Computed values

With SevenNet-l3i5 (machine-learned potential), we obtain for SrAg2Ge2 in I4/mmm an E_form of -0.3 eV per atom.

With GGA-PBEsol, we obtain for ZrWTe8 in P422 (+2.4% uniaxial strain along [110], other dimensions held) an average nearest-neighbor distance ⟨d_NN⟩ of 2.846 Å, a minimum first-shell distance around W of 2.833 Å and a longest W bond length in the first coordination shell of 2.836 Å.

With revTPSS, we obtain for Hf2Ti3CN4 in R3m (+2.25% shear strain between [0001] and [1-100]) a density of electronic states g(E) within roughly 0.2 eV on either side of the Fermi level of 0.346 states/eV per atom.

Experimentally, Cu2Te (hexagonal, P6/mmm) has a formation enthalpy of -41.8 kJ/mol (298 K). With GGA-PBE, we obtain for Cu₂Te (dicopper telluride) in Fm-3m an E_form of 0.1 eV per atom.

Calculations on TiMoS₂Se₂ in P3m1 (under uniaxial strain of -1.5% in the [1-100] direction, other dimensions fixed) with GFN1-xTB (tight binding) (remark: doubtful: it relaxed to a cell whose proportions differ from the given one's by over 8%) yield an E_strain of 1.579 meV atom⁻¹ and a σ_uniaxial (tensile > 0) of -1.900 GPa.

Calculations on RuNiAl₂ in P4/mmm (under biaxial strain of +2% in the (001) plane) with GGA-PBEsol yield a frequency of the lowest Γ-point optical mode (negative values denote imaginary frequencies) of 155.6 cm⁻¹.

Calculations on Na₅AgF₆ in P2/m with GGA-PBE yield a minimum first-shell distance around Ag of 2.434 Å and a longest Ag bond length in the first coordination shell of 2.512 Å.

In experiments on NaS (R-3m) at ambient pressure, the volume is 26.23 Å³/atom (diffraction). Calculations on NaS (disodium disulfide) in P-62m (at 6 gigapascals) with GGA-PBE yield a volume per atom of 20 Å³ per atom.

Calculations on MgCdZn2O4 in Amm2 (+0.8% uniaxial strain along [010]) with GGA-PBEsol (remark: without LO-TO splitting) yield a top zone-centre optical mode of 576 cm⁻¹.

With MACE-MPA-0 (machine-learned potential), we obtain for CdZnO₂ in R3m (cell parameters taken from MgZnO₂) (remark: without LO-TO splitting) a top zone-centre optical mode of 653 cm⁻¹.

With PBE+D3(BJ), we obtain for HfZrCl₈ in P2 a volume per atom of 27 Å³ per atom.

Calculations on NiAgCu₂ in I-4m2 (+1.2% [110] uniaxial strain) with PET-MAD-S 1.6 (machine-learned potential) yield a volume per atom of 13 Å³ per atom.